First-principles data

| formula | space group | experiment | functional | result |
|---|---|---|---|---|
| CrNi$_3$Sb$_4$ | #164 | - | r²SCAN | Cr atomic magnetic moment μ(Cr) 3.36 μ_B |
| BaCuVTe3 | Cmcm | - | r2SCAN+rVV10 | Cu atomic magnetic moment μ(Cu) -0.07 μ_B; V atomic magnetic moment μ(V) 2.26 μ_B |
| ZrMnFe | Imma | - | r²SCAN | Zr atomic magnetic moment μ(Zr) -0.83 μ_B; Mn atomic magnetic moment μ(Mn) 2.85 μ_B; Fe atomic magnetic moment μ(Fe) 2.29 μ_B |
| CsCr(SO$_4$)$_2$ | #147 | - | r2SCAN+U | Cr atomic magnetic moment μ(Cr) 2.45 μ_B |
| Ti$_2$FeRh$_9$ | #123 | - | r²SCAN | Ti atomic magnetic moment μ(Ti) -0.09 μ_B; Fe atomic magnetic moment μ(Fe) 3.32 μ_B |
| CrNi$_9$Al$_2$ | #123 | - | r²SCAN | Cr atomic magnetic moment μ(Cr) 2.27 μ_B |
| Sr(VO)$_2$(PO$_4$)$_2$ | #43 | ordered moment 0.9 μB (powder, for V, 1.8 K, saturation magnetization per V) | r2SCAN+U | V atomic magnetic moment μ(V) 0.75 μ_B |
| Ni$_{15}$CuZn$_4$ | #123 | - | r²SCAN | Cu atomic magnetic moment μ(Cu) 0.06 μ_B |
| Cs$_2$LiEuI$_6$ | #225 | - | r2SCAN+rVV10 | Eu atomic magnetic moment μ(Eu) 6.46 μ_B; I atomic magnetic moment μ(I) -0.06 μ_B |
| VF$_4$ | #12 | - | r2SCAN+U+rVV10 | V atomic magnetic moment μ(V) 0.77 μ_B |
| LiCuNpO$_4$ | #74 | - | r²SCAN | Cu atomic magnetic moment μ(Cu) -0.07 μ_B; Np atomic magnetic moment μ(Np) 0.94 μ_B |
| C$_{10}$H$_{12}$CoN$_6$O$_6$ | #15 | - | r2SCAN+rVV10 | Co atomic magnetic moment μ(Co) 2.61 μ_B |